Calculated properties

We ran r²SCAN on Li2PtSi3 (P63/mmc) and found that its formation energy from the elements is -0.53 eV atom⁻¹.

When GdCl3 (P63/m) is measured, the density is 4.52 g/cm³ (hexagonal, 273 K). We ran r²SCAN on hexagonal GdCl3 and found that its crystal density is 4.46 g/cm³, its signed distance to the hull of all other phases (positive above) is -806 meV atom⁻¹ and its cohesive energy is 4.58 eV atom⁻¹.

When Ag5Ga5Te6S4 (I-42d) is calculated with r2SCAN+rVV10, the net magnetization is 0.00 Bohr magnetons per atom.

We ran r²SCAN on SrSi4O9 (P-6c2) and found that its net magnetization is 0.00 Bohr magnetons per atom.

When Si: silicon with 3 N added and 1 Si removed, in charge state +1, structure c9fbae is calculated with PBEsol, the ΔE vs. initial structure is -1.23 eV.

We ran r2SCAN+rVV10 on the (10-1) surface plane of BeGa2Br4 (P21) (against: Si) and found that its E_vac − E_VBM (semilocal DFT) is 6.00 eV and its semilocal EA is 2.83 eV.

We ran r2SCAN on a crystal of SnS with lithium doping of 10^18.5 per cm³, thermally annealed at 250 °C following 350 °C growth at anion share 1 under hydrogen at 10^−2 bar (remark: hydrogen from H2 or its compound with the anion, whichever gives it the lower chemical potential; an upper limit) and found that its log10 of the number of compensating elementary charges per cm³ is 12.

When diamond (C), doped with 10^17.4 cm⁻³ B, grown at 975 °C is calculated with r2SCAN, the log10 hole carrier concentration (cm-3) is 16.35, the log₁₀(solubility/cm⁻³) is 18.96 and the supersaturation expressed as a chemical potential difference is -0.724 eV.

When YZrOs4 (P-3m1) is calculated with GGA-PBE, the mean atomic volume is 17.5 Å³ per atom.

We ran r²SCAN on the (010) surface plane of La2AlSi2 (Cmcm) and found that its specific surface energy is 0.70 J m-2.

We ran r2SCAN+rVV10 on CsBePSe4 (I-4) and found that its crystal density is 4.07 g/cm³, its signed distance to the hull of all other phases (positive above) is 2 meV atom⁻¹ and its cohesive energy is 3.46 eV atom⁻¹.

When Hf in Rh at 735 °C is calculated with PBEsol barriers and modes in the five-frequency model, the decimal logarithm of the solute diffusion coefficient in square centimetres per second is -20.84.

When CaIn2Te4 (Cccm) is calculated with r2SCAN+rVV10, the net magnetization is 0.00 Bohr magnetons per atom.

In the lab, Rb2O (Fm-3m) shows a density of 4 g/cm³ (cubic, 298 K) and a cohesive energy of 2.57 eV per atom. We ran r2SCAN+rVV10 on antifluorite Rb2O and found that its crystal density is 4.14 g/cm³, its signed distance to the hull of all other phases (positive above) is -153 meV atom⁻¹ and its cohesive energy is 2.63 eV atom⁻¹.

We ran PBEsol on AlN: AlN with 1 C and 2 O added, and 2 N removed, structure 382cfc and found that its ΔE vs. initial structure is -1.02 eV.

We ran r2SCAN, against HSE06's band edges on an interstitial hydrogen atom (H_{i}) in LuCdO(BO3) (Pnma) and found that its H⁺ interstitial formation energy at the top of the valence band (chemical potential from H2 gas) is -1.75 eV.

Experimentally, ZrIr3 (Pm-3m) has a volume of 15.33 Å³/atom (diffraction). We ran GGA-PBE on L12 ZrIr3 (Pm-3m) and found that its mean atomic volume is 15.7 Å³ per atom.

In the lab, MoO3 (molybdite, Pnma) shows a formation enthalpy of -745.2 kJ/mol (298 K). When MoO3 (Ama2) is calculated with r2SCAN+rVV10, the formation energy from the elements is -2.06 eV atom⁻¹.

Experiment gives CaSiN2 (Pbca) an optical gap of 4.16 eV (orthorhombic, powder, diffuse reflection spectrum). We ran HSE on orthorhombic CaSiN2 and found that its computed electronic band gap is 4.87 eV.

We ran r²SCAN on La2Ir2Al (C2/c) and found that its net magnetization is 0.00 Bohr magnetons per atom.

When CsKMg2F6 (P-6m2) is calculated with r²SCAN, the formation energy from the elements is -3.47 eV atom⁻¹.

We ran r²SCAN on MgReF6 (R-3) and found that its formation energy from the elements is -2.91 eV atom⁻¹.

We ran r2SCAN+rVV10 on AgAl5S8 (C2) and found that its net magnetization is 0.00 Bohr magnetons per atom.

We ran PBEsol, at 300 K with vibrations on Ag2ZnCl4 (Fd-3m) and found that its vibrationally corrected PBEsol equilibrium volume at 300 K is 22.36 Å³ per atom.